We ran r2SCAN+D4 on Cs3Sb2Br9 (P-3m1) and found that its theoretical energy gap is 2.09 eV. Measurements on Cs3Sb2Br9 (P-3m1) find an optical gap of 2.3 eV (trigonal).

When garnet-type Co3Al2Si3O12 is calculated with rVV10, the theoretical energy gap is 1.21 eV.

When La2S3 (Pnma) is calculated with r2SCAN0, the theoretical energy gap is 2.66 eV. When La2S3 (phase not stated) is measured, the band gap is 2.8 eV.

When CsBa2SnS4Cl (P21/c) (structure from r2SCAN with the rVV10 vdW correction) is calculated with HSE06, the theoretical energy gap is 3.78 eV. Measurements on CsBa2SnS4Cl (α, monoclinic) find a band gap of 2.6 eV.

We ran HSE06+D3 on alpha-SeO2 and found that its theoretical energy gap is 5.19 eV.

When alpha-B6O is calculated with r2SCAN0, the theoretical energy gap is 3.66 eV.

When BaMnO3 (P63mc) is calculated with LDA, the theoretical energy gap is 1.39 eV.

We ran HSE06 on PbVO3Cl (Pnma) and found that its theoretical energy gap is 3.46 eV. When it is measured, the band gap is 2.25 eV (powder, diffuse reflectance).

We ran B3LYP on Ba2ZnWO6 (Fm-3m) and found that its theoretical energy gap is 4.83 eV.

When V4O7 (P-1) is calculated with optB88-vdW, the theoretical energy gap is 0.00 eV. In experiments on it, the band gap is 0.15 eV.

When Th2Se5 (Pbcn) is calculated with r2SCAN0, the theoretical energy gap is 2.34 eV.

When TiOCl (Pmmn) is calculated with vdW-DF2, the theoretical energy gap is 0.00 eV. In the lab, TiOCl (Pmmn) shows a band gap of 1.8 eV (bulk).

When CoNb2O6 (Pbcn) is calculated with HSEsol, the theoretical energy gap is 3.50 eV.

We ran LC-ωPBE on B1 CaSe (structure from r2SCAN with the rVV10 vdW correction) and found that its theoretical energy gap is 7.60 eV. Experimentally, CaSe (Fm-3m) has a band gap of 3.85 eV (NaCl type, single crystal, 2 K, indirect, X conduction band to Gamma valence band).

When Sr2SnS3F2 (Pnma) is calculated with HSEsol, the theoretical energy gap is 3.21 eV. When Sr2SnS3F2 (orthorhombic) is measured, the band gap is 3.06 eV.

We ran HSE06+D3 on BaEu2ZnO5 (Pnma) and found that its theoretical energy gap is 3.21 eV.

When demicheleite-(Cl) (BiSCl) (Pnma) (structure from r2SCAN with the rVV10 vdW correction) is calculated with HSE06 with spin-orbit coupling, the theoretical energy gap is 1.88 eV. As measured, it has a band gap of 1.89 eV (SbSI type).

When klockmannite CuSe (P63/mmc) is calculated with r2SCANh, the theoretical energy gap is 0.00 eV.

When cubic spinel ZnGa2O4 is calculated with AM05, the theoretical energy gap is 2.57 eV.

We ran rVV10 on wurtz-stannite AgCd2GaS4 and found that its theoretical energy gap is 0.79 eV. When it is measured, the band gap is 2.28 eV (single crystal, 297 K, optical absorption edge).

When LiAlO2 (P41212) is calculated with PBE0, the theoretical energy gap is 7.28 eV.

When BaSnS2 (P21/c) is calculated with HSE06, the theoretical energy gap is 2.25 eV. Measurements on it find a band gap of 2.4 eV (monoclinic).

We ran PBEsol-1/2 on BaPd(IO3)4 (P1) (r2SCAN-optimized structure) and found that its theoretical energy gap is 2.09 eV. As measured, it has a band gap of 1.97 eV (UV-vis diffuse reflectance).

We ran r2SCAN0 on perovskite KCuF3 (I4/mcm) and found that its theoretical energy gap is 6.16 eV.

We ran r2SCAN+rVV10, corrected for spin-orbit coupling on SrHI3O9 (P21/c) and found that its theoretical energy gap is 3.55 eV.

When rock-salt LiBr is calculated with r2SCAN+D3, the theoretical energy gap is 6.04 eV. Experimentally, it has a band gap of 7.9 eV.

When K4Nb2S11 (Pca21) is calculated with r2SCAN+D3, the theoretical energy gap is 1.64 eV.

We ran r2SCANh on BaEr2ZnO5 (Pnma) (remark: 4f levels left out) and found that its theoretical energy gap is 4.52 eV.

We ran HISS on chalcostibite CuSbS2 (Pnma) (structure from r2SCAN with the rVV10 vdW correction) and found that its theoretical energy gap is 1.94 eV. In experiments on it, the band gap is 1.4 eV (powder, diffuse reflectance).

We ran LAK on Ag8GeS6 (Pna21) and found that its theoretical energy gap is 1.19 eV. Measurements on it find a band gap of 1.39 eV (single crystal, photocurrent quantum yield spectra).

When Ca4GdO(BO3)3 (Cm) is calculated with r2SCAN, the theoretical energy gap is 4.95 eV.

We ran G0W0@r2SCAN on Tl2TeI6 (P21/c) (structure from r2SCAN with the rVV10 vdW correction) and found that its theoretical energy gap is 2.43 eV. Measurements on Tl2TeI6 (P21/c) find an optical gap of 1.47 eV (optical).